Calculated properties

ZnTe [F-43m], -1% biaxial strain in the (111) plane by bond-order (force field) => volume per atom 27.1 Å3/atom [expt.: unstrained ZnTe (F-43m): volume 28.22 Å³/atom (diffraction)]
In₂Al₂SbPAs₂ [P1, #1] by PET-OMAD-S+D3(BJ) (machine-learned potential) => volume per atom 25.2 Å3/atom
In₅PAsSb₃ [R3m, #160] by DFT (PBEsol) => volume per atom 31.4 Å3/atom
Zr₃TiZn₈ [R3m, #160], +0.75% [0001] uniaxial strain by DFT (PBEsol) => volume per atom 15.7 Å3/atom
HgZnSTe [P3m1, #156] by DFT (PBEsol) => volume per atom 26.6 Å3/atom
wurtzite beryllium monoxide by r2SCAN meta-GGA => volume per atom 7.0 Å3/atom [expt.: volume 6.90 Å³/atom (diffraction)]
NaMg₄Sc [F4̄3m, #216] by SevenNet-0 (machine-learned potential) => volume per atom 25.5 Å3/atom
V2Ir3Cu3 [P-4m2] by PET-OMat-S (machine-learned potential) => volume per atom 13.2 Å3/atom
Ge₂Sc₂S₂Te₃ [Cm, #8], external pressure of 6 GPa by WC => volume per atom 23.0 Å3/atom
GeSi₂O₆ [C2, #5], +1.2% isotropic strain within the (001) plane by DFT (PBEsol) => volume per atom 13.3 Å3/atom
Li₂TaNbO₆ [R3, #146], +1.5% isotropic strain within the (0001) plane by PET-OMAD-S (machine-learned potential) => volume per atom 11.3 Å3/atom
Sn2GeSiO8 [I-4], -0.75% biaxial strain in the (100) plane by PET-OMat-S (machine-learned potential) => volume per atom 10.4 Å3/atom